Calculated properties

Calculations on Ti3GaN4 [Pm-3m] with DFT-PBEsol yield a volume per atom of 9.5 A^3/atom.
Calculations on MgZn3S3Se [R3m] with DFT (r2SCAN) (remark: doubtful) yield a lattice thermal conductivity (κxx + κyy + κzz)/3 at 300 K of 14.26 W/(m K), a lattice contribution to the thermal conductivity normal to the c axis at 300 K of 14.15 W/(m K) and an orientation-averaged phonon thermal conductivity at 300 K for isotopically pure material of 14.84 W/(m K).
Calculations on Si3C [R3m] with DFT (LDA) yield a calculated bandgap energy of 0.00 eV.
With HSE06+D3, we obtain for γ-indium monoselenide (-3% [1-100] uniaxial strain) a length of lattice vector c of 25.90 Å, a density of 5.424 g/cc, a mean nearest-neighbour distance of 2.620 Å, a minimum first-shell distance around Se of 2.620 Å, a longest Se–X distance (X = first-shell neighbor) of 2.635 Å and an average Poisson strain of 0.735 %. Experiment gives unstrained InSe (gamma polytype, rhombohedral, R3m) a = 4.002, c = 24.961 Å (X-ray diffraction). Experiment gives unstrained InSe (rhombohedral, R3m) a density of 5.53 g/cm³.
Calculations on silicon carbide (SiC) [P-6m2] with evGW0@r²SCAN yield a calculated bandgap energy of 2.66 eV. As measured, SiC (4H, P63mc) has a band gap of 3.2 eV (scanning tunnelling spectroscopy).
Calculations on In3GaP2Sb2 [Cm] with HISS+SOC yield an electron band mass of 0.07 m0.
Calculations on Si6CSn3Ge2 [C2] with DFT (r2SCAN) yield a density of 4.358 g/cc, a mean nearest-neighbour distance of 2.268 Å, a cell length a of 12.51 Å, a b lattice parameter of 5.548 Å, a length of lattice vector c of 7.919 Å and a conventional unit-cell parameter β of 109.0 degrees.
With r²SCAN+D3(BJ)-ATM+SOC, we obtain for LaHf2Zn3In6 [C2/m] a volume per atom of 21.1 A^3/atom.
With rev-vdW-DF2, we obtain for ZrAuPb [P-6m2] a volume per atom of 21.8 A^3/atom.
With DFT (r2SCAN), we obtain for AlB2-type zirconium diboride an intrinsic resistivity at 300 K of 5.2 μΩ·cm. Experiment gives it a resistivity of 9.2 μΩ cm (298 K).
With OFR2, we obtain for Ta2NbSi2C5 [P3m1] a volume per atom of 12.6 A^3/atom.
Calculations on downeyite (selenium dioxide) with r²SCAN+D3(BJ) yield a volume per atom of 14.7 A^3/atom. Experiment gives SeO2 (P42/mbc) a volume of 14.58 Å³/atom (139 K, diffraction).
Calculations on Zr2Ni4ZnAl [P-3m1] with PET-OMat-S (machine-learned potential) yield a volume per atom of 14.6 A^3/atom.
Calculations on InCu2Sb [Pmmm] with DFT (LDA) yield a volume per atom of 18.5 A^3/atom.
Calculations on Sn3Ge3SiC [Pm] with PET-OMAD-S (machine-learned potential) yield a compression modulus of 32 GPa.
Calculations on cubic perovskite potassium tantalate (+2.4% [001] uniaxial strain, lateral dimensions fixed) with SevenNet-l3i5 (machine-learned potential) yield a strain energy Es of 8.932 meV per atom and a σ_uniaxial (tensile > 0) of 8.758 GPa.
Calculations on LaFeF6 [Fm-3m] with PET-OMat-S (machine-learned potential) yield a compression modulus of 74 GPa.
With DFT-PBEsol, we obtain for ordered HfSi0.5Ge0.5 [Amm2] an intrinsic resistivity at 300 K of 16.0 μΩ·cm.
With DFT (r2SCAN), we obtain for Ca5Mg [P-62m] an unscreened plasma energy averaged over polarisation directions of 2.406 eV, a bare in-plane plasma frequency ωp,ab of 2.593 eV, a c-axis unscreened plasma energy of 1.982 eV, an orientation-averaged ρλ product of 28.79 10⁻¹⁶ Ω m², a basal-plane resistivity scaling figure of merit (ρ0λ) of 25.49 10⁻¹⁶ Ω m² and a ρ0λ along c of 38.82 10⁻¹⁶ Ω m².
With hybrid DFT (HSE06), we obtain for NaLi3Be2S4 [Cm] a formation energy per atom of -1.25 eV/atom.
Calculations on W4Nb3Mo [Cm] ((001) in-plane biaxial strain of +1.5%) with DFT (r2SCAN) (remark: without LO-TO splitting) yield a maximum zone-center phonon frequency (no LO-TO splitting) of 271 1/cm.
Calculations on K4Be4AsP3 [Imm2] with DFT (r2SCAN) yield a formation energy per atom of -0.55 eV/atom.
Calculations on GaAlN2 [P-4m2] (at 10 GPa) with M05 yield a calculated smallest direct gap of 5.437 eV.
Calculations on GaAl2P3 [P3m1] (-2.4% uniaxial strain along [0001], other dimensions held) with DFT (r2SCAN) yield a strain energy Es of 7.120 meV per atom and a σ_uniaxial (tensile > 0) of -4.571 GPa.